Crystal, Symmetry, Functional, Remark, Average volume per atom [Å3/atom], experiment
Al4 Cu1 Ru1, "I422, tetragonal", PET-OMat-S (machine-learned potential), -, 15.7, -
Ge1 O3 Ti1, "R-3, rhombohedral", SevenNet-0 (machine-learned potential), -, 15.0, -
AlIn3PAs3, Amm2, PW91, -, 26.9, -
In3GaP4, P-43m, PBEsol, -, 24.0, -
Al1 Cs1 S2, "C2/c, monoclinic", r2SCAN, -, 31.3, -
NaCl-type NaH, -, r2SCAN, -, 13.7, volume 14.53 Å³/atom (diffraction)
Li2 Na1 Sb1, "P63mc, hexagonal", PBEsol, -, 22.6, -
SiGe, P3m1, SevenNet-0 (machine-learned potential), -, 21.8, -
Hg2 S5 Zn3, "R3m, rhombohedral", PET-OMat-S (machine-learned potential), -, 22.7, -
Cd1 Hg5 Se6, "Pm, monoclinic", Stillinger-Weber (force field), -, 28.1, -
As1 In2 N1, "P-4m2, tetragonal", SevenNet-l3i5 (machine-learned potential), -, 21.5, -
C3 Si2 Sn1, "P3m1, trigonal", SevenNet-0 (machine-learned potential), -, 12.5, -
Ba2 Fe1 O6 Ta1, "P4/mmm, tetragonal", PBEsol, not the ground state, 13.1, -
Hf1 N2 Ti1, "P4/mmm, tetragonal", LDA, -, 10.2, -
Cd3 Hg1 S2 Se2, "Cm, monoclinic", PBE, -, 28.2, -
Ge1 Mg1 O6 Sn1 Zn1, "R3, rhombohedral", rigid-ion Morse (force field), -, 10.6, -
tetragonal MgF2, -, SevenNet-l3i5+D3(BJ) (machine-learned potential), -, 11.0, volume 10.88 Å³/atom (diffraction)
alpha-LiGaO2, "R-3m, rhombohedral", PBEsol, -, 8.8, LiGaO2 (Pna21): volume 10.75 Å³/atom (diffraction)
Ge1 Pt3 Si1, "Cmcm, orthorhombic", PBE, -, 16.0, -
HfZr, P-6m2, PBE, -, 23.0, -
Br5 Cl1 F6 Ti3, "C2, monoclinic", r2SCAN+D3(BJ)-ATM, -, 24.1, -
Al1 As3 In2, "I-4m2, tetragonal", PBEsol, -, 26.3, -
Al1 O4 P1, "P21, monoclinic", PBE, -, 16.2, "Al1 O4 P1 (P3221): volume 12.88 Å³/atom (298 K, diffraction)"
As1 Ge2 Mg2 P3, "C2, monoclinic", PBE, -, 23.3, -